Calculations on barium zirconium tantalum oxide (Ba$_2$ZrTaO$_6$) in Fm$\bar{3}$m with r²SCAN yield a mean density of states in a window of roughly ±0.2 eV centred on E$_F$ of 0.203 states/eV per atom, a G$_{Hill}$ of 95.46 GPa, a VRH-averaged elastic modulus E of 242.8 GPa, an elastic stiffness coefficient c$_{11}$ of 343.1 GPa, an elastic stiffness coefficient c$_{12}$ of 94.03 GPa and an elastic stiffness coefficient c$_{44}$ of 79.82 GPa.
With GLLB-SC, we obtain for CdZnTe2 in P-4m2 (+3% uniaxial strain along [110], other dimensions held) a hole effective mass (harmonic mean over directions) of 0.200 m₀.
With PBEsol, we obtain for Fe$_2$YGeP in I4mm (-2.4% strain applied along the [110] axis) a mean density of states in a window of roughly ±0.2 eV centred on E$_F$ of 0.656 states/eV per atom, an energy relative to the unstrained structure of 7.625 meV/atom and an axial stress under uniaxial loading (tensile positive) of -6.850 GPa.
Calculations on intermetallic Pt$_7$In in Fm$\bar{3}$m with HSE06 yield an E$_f$ of -0.26 eV per atom.
With HSE06+D3(BJ), we obtain for lutetium indium sulfide (LuInS$_3$) in Cmc2$_1$ a calculated E$_g$ of 2.95 eV.
With PET-MAD-S 1.6 (machine-learned potential), we obtain for SrCu2SnSb2 in P-3m1 an E$_f$ of -0.29 eV per atom.
With PBEsol, we obtain for Hf3Pt in Pm-3n a bulk modulus K of 156 GPa.
With r²SCAN, we obtain for intermetallic Sc$_2$Pd$_4$ZnIn in C2 an average volume per atom of 16.7 Å³ per atom.
With HSE06, we obtain for La4AsPTe2 in Pmm2 (-2% biaxial strain in the (001) plane) an average volume per atom of 30.3 Å³ per atom.
With r²SCAN, we obtain for barium lanthanum copper sulfide (BaLa$_2$CuS$_5$) in I4/mcm an E$_f$ of -2.01 eV per atom.
With HSE06, we obtain for In2Ga2STe5 in Cm (+4.5% biaxial strain in the (100) plane) a longest S–X distance (X = first-shell neighbor) of 2.619 Å and a (100) out-of-plane strain of -1.113 %.
With r²SCAN, we obtain for intermetallic Fe$_2$Ni in Immm (+2% biaxial (010) strain at constant perpendicular cell length) (remark: doubtful: it relaxed to a cell whose proportions differ from the given one's by over 8%) a mean density of states in a window of roughly ±0.2 eV centred on E$_F$ of 0.602 states/eV per atom, an average Fermi velocity of 4.216 10⁵ m/s, a spin polarisation of the electronic states near the Fermi level of -57.22 %, a max. atomic spin moment m$_s$ of 2.960 μ_B, an energy relative to the unstrained structure of 10.21 meV/atom and an average in-plane stress (tensile positive) of 7.065 GPa.
Calculations on intermetallic MnGa$_4$ in Im$\bar{3}$m with r²SCAN yield a net magnetization of 0.00 μB/atom.
With LAK, we obtain for Li3Ga in Fm-3m a mean density of states in a window of roughly ±0.2 eV centred on E$_F$ of 0.364 states/eV per atom and an average Fermi velocity of 8.848 10⁵ m/s.
Calculations on Ca$_2$PH in P4/nmm with r²SCAN yield an elastic stiffness coefficient c$_{33}$ of 157.1 GPa, an elastic stiffness coefficient c$_{44}$ of 32.41 GPa, a Voigt-Reuss-Hill Poisson ratio ν$_{VRH}$ of 0.219, a longitudinal acoustic velocity (polycrystalline average) of 6.575 km s⁻¹, a transverse wave speed c$_T$ in a polycrystalline solid of 3.942 km s⁻¹ and a Debye temperature derived from elastic moduli of 486.9 K.
Calculations on Ta2IrO6 in P-3m1 (on the lattice of Ru2IrO6) with r²SCAN yield a mean NN distance of 2.019 Å and a mean distance between the tantalum site and the 8 closest atoms of 2.046 Å.
With PBEsol, we obtain for nickel selenide (NiSe$_2$) in C2/m an average volume per atom of 17.2 Å³ per atom. Measurements on NiSe2 (Pa-3) find a volume of 17.65 Å³/atom (diffraction).
With GFN1-xTB (tight binding), we obtain for SbB$_4$N$_5$ in I$\bar{4}$ a wavenumber of the lowest-lying optical phonon at the Brillouin zone centre (negative if imaginary) of 212.7 1/cm.
With r²SCAN, we obtain for intermetallic Ti$_3$Ga$_5$ in Pmmm a mean density of states in a window of roughly ±0.2 eV centred on E$_F$ of 0.481 states/eV per atom.
With PBEsol, we obtain for Al$_4$SiGeS$_{10}$ in P1 an average volume per atom of 23.5 Å³ per atom.
With DD-r²SCANH+SOC, we obtain for HgZn$_3$Mg$_6$S$_2$Te$_8$ in Cm (-2% biaxial strain parallel to (100)) a calculated E$_g$ of 1.27 eV.
With HSE06, we obtain for intermetallic VRu$_2$Zn in Fm$\bar{3}$m an elastic stiffness coefficient c$_{44}$ of 131.0 GPa, a Voigt-Reuss-Hill Poisson ratio ν$_{VRH}$ of 0.323, a longitudinal acoustic velocity (polycrystalline average) of 6.265 km s⁻¹, a transverse wave speed c$_T$ in a polycrystalline solid of 3.207 km s⁻¹ and a Debye temperature derived from elastic moduli of 453.4 K.
Calculations on Ru$_3$FeSc$_2$C$_2$P$_2$ in Cm (-0.8% biaxial strain parallel to (100)) with r²SCAN yield a mean density of states in a window of roughly ±0.2 eV centred on E$_F$ of 0.380 states/eV per atom, an energy relative to the unstrained structure of 1.494 meV/atom and an average in-plane stress (tensile positive) of -2.133 GPa.
With r²SCAN, we obtain for intermetallic Hf$_5$TiRh$_4$ in P4/mmm a lattice parameter a of 3.282 Å, a unit-cell parameter c of 16.27 Å, a volumetric mass density of 12.81 g cm⁻³ and a mean NN distance of 2.811 Å.